First-principles data

| Compound | Space group | System | Method | Remark | Result | expt. |
|---|---|---|---|---|---|---|
| ZrSiGe2 | P3m1 | - | DFT-PBE | doubtful: it includes the strain energy of another functional's geometry | E_form 0.30 eV/atom | - |
| KCoO₂ | Cmme, No. 67 | +3% biaxial strain in the (001) plane, other dimensions held | DFT (LDA) | - | mean NN distance 2.040 Å; d_min(O–first shell) 1.726 Å; longest O bond length in the first coordination shell 2.014 Å | - |
| NbZr2Al3N6 | P3m1 | - | DFT-r2SCAN | - | E_form -1.40 eV/atom | - |
| CoCuRh4O8 | F-43m | -2.25% uniaxial strain along [001], other dimensions held | DFT-PBEsol | doubtful | DOS near E_F (about ±0.4 eV) 0.431 states/eV per atom; spin polarisation near the Fermi level -25.59 %; strain energy per atom 4.579 meV/atom | - |
| HfTaWN₃ | Imm2, No. 44 | - | DFT-PBEsol | - | average volume per atom 10.7 Å³ per atom | - |
| Ga₂Se₂Te | R3̄m, No. 166 | - | DFT (LDA) | - | DOS near E_F (about ±0.2 eV) 0.305 states/eV per atom | - |
| RhCo₃ | P6̄m2, No. 187 | - | r²SCAN+rVV10 | - | magnetic moment per atom 0.00 μ_B/atom | - |
| V₂WGe₆ | C222, No. 21 | - | DFT-r2SCAN | - | calculated E_g 0.00 eV | - |
| zinc-blende InSb | F-43m | - | PBE+D3(BJ) | - | theoretical Vickers hardness (H_v, empirical model) 3.031 GPa; polycrystalline P-wave velocity 3.494 km/s; transverse wave speed c_T in a polycrystalline solid 1.885 km/s; θ_D from the mean sound velocity 191.9 K | hardness = 230 kgf/mm² (zincblende), longitudinal speed of sound = 3.7 km/s, transverse speed of sound = 1.91 km/s (293 K), Debye temperature = 202 K |
| Li₂PbHfSe₄ | Pmm2, No. 25 | at 1 GPa | GLLB-SC | - | calculated E_g 0.95 eV | - |
| Ca₂SnTeO₆ | C2/m, No. 12 | +1.5% biaxial strain in the (001) plane | DFT-PBE | doubtful | directionally averaged hole effective mass (harmonic mean) 1.092 mₑ | - |
| CaGa₅ | F4̄3m, No. 216 | - | MACE-MPA-0 (machine-learned potential) | - | polycrystalline P-wave velocity 3.095 km/s; transverse wave speed c_T in a polycrystalline solid 1.189 km/s; θ_D from the mean sound velocity 147.1 K | - |
| cubic V₃Si | - | +1% biaxial strain in the (111) plane | DFT-r2SCAN | - | lowest q = 0 optical phonon frequency ν_opt (minus sign if imaginary) 116.1 cm^-1 | - |
| NaLaNi₄Si₂ | P6̄m2, No. 187 | - | DFT-r2SCAN | - | DOS near E_F (about ±0.2 eV) 0.655 states/eV per atom | - |
| K3Cr2Co2O8 | Pmmn | - | PBE+U | - | highest spin magnetic moment among all atomic sites 2.850 Bohr magnetons | - |
| NiTaN₂ | P6̄m2, No. 187 | - | PET-OMat-S (machine-learned potential) | without LO-TO splitting | ω_max(Γ) 545 cm^-1 | - |
| spinel CuCr₂Se₄ | - | - | SCAN | - | magnetic moment per atom 0.76 μ_B/atom | saturation moment per atom = 0.68 μB (5 K, magnetometry) |
| SnPtS₂Se₂ | C2/m, No. 12 | - | PBE+D3(BJ) | - | average volume per atom 21.2 Å³ per atom | - |
| Zn2PBr | P-6m2 | - | DFT-r2SCAN | - | E_form -0.20 eV/atom | - |
| MgSnGe₂Sb₄ | Cm, No. 8 | -1.5% uniaxial strain along [010] | DFT-PBE | doubtful | strain energy per atom 1.872 meV/atom | - |
| TaMo₃S₅Te₃ | Pm, No. 6 | +0.8% uniaxial strain along [100] | r²SCAN+D3(BJ) | - | longest S bond length in the first coordination shell 2.461 Å | - |
| Pb₂HfSnO₆ | I4/m, No. 87 | - | DFT-PBEsol | - | length of lattice vector a 5.728 Å; cell length c 8.255 Å; mass per unit volume 9.902 g/cm³; mean NN distance 2.176 Å | - |
| Sr₂NbSnO₆ | P4/mmm, No. 123 | - | WC | - | average volume per atom 13.6 Å³ per atom | - |
| Pb₃Si₅ | Amm2, No. 38 | - | DFT (LDA) | - | average volume per atom 25.1 Å³ per atom | - |